Calculated properties

| formula | symmetry | system | method | remark | result | experimental value |
|---|---|---|---|---|---|---|
| ordered Ga0.4Al0.6As | C2 | neutral missing Al atom (site 1 of 2), relative to the pure elements, supercell of 40 atoms | PBEsol | doubtful | E_f 3.9 eV | - |
| intermetallic Zr4ZnIn | C2/m | (110) surface plane, 3.6 Å slab | r2SCAN | - | average distance from each atom to its closest neighbor 2.896 Å; geometric slab thickness excluding atomic radii 2.216 Å; closest atom–atom distance 2.793 Å | - |
| Mg4Pt2Ag | R-3m | - | r2SCAN | - | lattice constant a 4.511 Å; unit-cell edge length c 21.44 Å | - |
| barium lutetium bismuth oxide (Ba2LuBiO6) | C2/m | Ge-on-Bi substitution, 1 in every 4 substituted | PBEsol | - | energy of substitution -0.6 eV | - |
| intermetallic Zr4Ag3 | I4/mmm | - | PBEsol | without LO-TO splitting | highest optical phonon frequency at Γ 213 1/cm | - |
| Ga4Al2P3Sb3 | P3m1 | neutral Ga vacancy (site 2 of 4), 36-atom cell | r²SCAN+D3(BJ) | doubtful: the moment doesn't fit the electron count, so bands are partly filled on this k-mesh | total magnetization of the cell 0.640 μ_B; largest atomic spin magnetic moment 0.062 μ_B | - |
| intermetallic Ni2In3 | P-3m1 | Ca-on-In substitution (6-fold site), 1 in every 18 substituted | r2SCAN | - | density of electronic states g(E) within roughly 0.4 eV on either side of the Fermi level 0.338 states/eV per atom | - |
| Al2InS8Sr2V | P-42m | - | r2SCAN | - | shear modulus (VRH average) 19.51 GPa; E_VRH 49.83 GPa; largest atomic spin magnetic moment 1.805 μ_B; ΔH_mix relative to SrVAlS4 (P4/nbm) and SrInAlS4 (P4/nbm) 3.971 meV/atom; Hill-averaged Poisson ratio 0.277; isotropic aggregate VP 4.511 km/s | - |
| cobalt diselenide | Fd-3m | (001) surface plane, 11.9 Å slab | HSE06 | doubtful: it includes the strain energy of another functional's geometry | surface energy γ 0.8 J/m^2 | - |
| ordered GaTe0.5Se0.5 | - | 2D form | HSE06 | - | CBM depth below vacuum 3.7 eV | - |
| Sb2Se3 | P21/m | - | LDA | doubtful: it includes the strain energy of another functional's geometry | E_form -0.2 eV/atom | Sb2Se3 (orthorhombic, Pnma): formation enthalpy -127.6 kJ/mol (298 K) |
| intermetallic YPt5Al2 | I4/mmm | (100) surface plane, 4.1 Å slab | optB88-vdW | - | WF 4.5 eV | - |
| Ni6Ag2SnPb11 | Pm | - | HSE06 | - | average volume per atom 22 A^3/atom | - |
| platinum titanium niobium sulfide (PtTiNb2S8) | P3m1 | neutral Pt on the S site (site 5 of 8), cell size N_atoms = 36 | r²SCAN+D3(BJ) | - | density of electronic states g(E) within roughly 0.4 eV on either side of the Fermi level 0.391 states/eV per atom | - |
| B3N2P | C222 | neutral missing N atom (site 3 of 3), relative to the pure elements, supercell of 24 atoms | r²SCAN+D4 | - | E_f 4.6 eV | - |
| intermetallic Pd5Ag | - | thin film exposing the (010) face, ~12 Å thick | LDA | - | calculated band gap 0.0 eV | - |
| S2Se2SnZr | P-4 | neutral missing Sn atom (next to 4 Se), relative to the pure elements, supercell of 24 atoms | PBEsol | - | E_f 1.7 eV | - |
| Ge4S3Se5Sn4 | Pm | Te-on-S substitution (site 2 of 3), 1 in every 6 substituted | TM | doubtful: it includes the strain energy of another functional's geometry | energy of substitution 0.5 eV | - |
| titanium vanadium molybdenum carbide (Ti2VMoC4) | R3m | Mn-on-vanadium substitution, 1 in every 4 substituted | HSE06 | doubtful: it includes the strain energy of another functional's geometry | energy of substitution 1.6 eV | - |
| YGeS | P4/nmm | (101) surface, 13.7 Å film | PBEsol | - | density of electronic states g(E) within roughly 0.2 eV on either side of the Fermi level 0.183 states/eV per atom | - |
| C3N3Ti5V | Pm | neutral missing C atom (next to 5 Ti and 1 V), cell size N_atoms = 24 | PBEsol | - | density of electronic states g(E) within roughly 0.4 eV on either side of the Fermi level 0.417 states/eV per atom | - |
| ordered Ba0.5Sr0.5Te | R3m | (11-20) surface plane, 9.4 Å slab | r²SCAN+D4 | - | surface energy γ 0.6 J/m^2 | - |
| Sc4RhPd3 | P4/mmm | - | r²SCAN+SOC | doubtful: it includes the strain energy of another functional's geometry | E_form -1.0 eV/atom | - |
| zirconium monosulfide | P4/nmm | - | r2SCAN | - | average volume per atom 18 A^3/atom | volume 19.88 Å³/atom (diffraction) |
| GaIn7S2Se6 | P1 | neutral missing Se atom (site 3 of 6), relative to the pure elements, supercell of 32 atoms | r²SCAN+rVV10 | - | E_f 2.5 eV | - |
| L21 AlCo2Nb | - | neutral missing Nb atom, cell size N_atoms = 32 | HSE06 | - | density of electronic states g(E) within roughly 0.4 eV on either side of the Fermi level 0.407 states/eV per atom; total magnetization of the cell 18.43 μ_B; largest atomic spin magnetic moment 1.566 μ_B | - |
| ordered PdSe1.75S0.25 | P3m1 | - | PET-OMat-S (machine-learned potential) | doubtful: it includes the strain energy of another functional's geometry | ΔH_mix relative to PdSe2 (P-3m1) and PdS2 (P-3m1) 2.611 meV/atom | - |
| TiMo2Se6 | P3m1 | - | HSE06 | - | density of electronic states g(E) within roughly 0.4 eV on either side of the Fermi level 0.103 states/eV per atom | - |
| TaCo3 | P63/mmc | (0001) surface, 8.2 Å film | PET-OMat-S (machine-learned potential) | - | surface energy γ 2.4 J/m^2 | - |
| indium gallium aluminum antimonide (InGa2Al3Sb6) | Pm | Zn-on-Ga substitution (site 1 of 2), 1 in every 8 substituted | SG4 | doubtful: it includes the strain energy of another functional's geometry | energy of substitution 0.4 eV | - |
| Ge3S2Se3Sn2 | Cm | Ga-on-Ge substitution (site 1 of 3), 1 in every 9 substituted | LDA | doubtful: it includes the strain energy of another functional's geometry | energy of substitution -0.1 eV | - |
| AlGaIn6O8Pt | F-43m | - | r2SCAN | - | shear modulus (VRH average) 61.17 GPa; E_VRH 161.0 GPa; ΔH_mix relative to In6Ga2PtO8 (Fm-3m) and In6Al2PtO8 (Fm-3m) -0.162 meV/atom; Hill-averaged Poisson ratio 0.316; isotropic aggregate VP 5.552 km/s; transverse sound velocity vt of the polycrystalline aggregate 2.878 km/s | - |